Task: estimate the DFT (r2SCAN) result for AgCsF4 in P-62m.
Answer: volume per atom 19.0 Å^3/atom

Q: What does DFT (r2SCAN) give for HgAu2S2 in P21?
A: The volume per atom is 23.6 Å^3/atom.

Task: estimate the hybrid DFT (HSE06) result for AgBiOSe in P4/nmm.
Answer: theoretical energy band gap 1.14 eV
When it is measured, the band gap is 0.95 eV (powder, diffuse reflectance).

Q: What does DFT (r2SCAN) give for AsBeNi4 in Pmc21?
A: The magnetic moment per atom is 0.00 μB/atom.

Q: What does DFT (r2SCAN) give for Sc2NiAl4Si3 in P-3m1?
A: The magnetic moment per atom is 0.00 μB/atom.

Q: What does r²SCAN+rVV10 give for Cl4F3InSc2 in P2/m?
A: The E_f is -2.90 eV/atom.

Q: What does DFT (r2SCAN) give for ClF2Ho in P42/mnm?
A: The E_f is -3.82 eV/atom.

Task: estimate the DFT (r2SCAN) result for KMnO4 in Pnma.
Answer: volume per atom 15.6 Å^3/atom
In experiments on it, the volume is 16.20 Å³/atom (diffraction).

Q: What does DFT (r2SCAN) give for RbBeSbF6 in P21?
A: The volume per atom is 17.0 Å^3/atom.

Q: What does hybrid DFT (HSE06) give for Al2O6SbTl in C2/m?
A: The theoretical energy band gap is 4.70 eV.

Task: estimate the DFT (r2SCAN) result for LuMnSi in Pnma.
Answer: maximum on-site magnetic moment 3.49 Bohr magnetons, saturation magnetization 0.00 T, spin polarization ratio at the Fermi energy (absolute value) 0.0 % and magnetic energy difference ΔE = E_other − E_FM (lowest-energy other order) -123 meV per magnetic atom
Experiment gives LuMnSi (Pnma) an ordered moment of 2.18 μB (for Mn, 2 K, neutron diffraction).

Task: estimate the DFT (r2SCAN) result for AgCo3CrSe5 in R3m.
Answer: volume per atom 21.3 Å^3/atom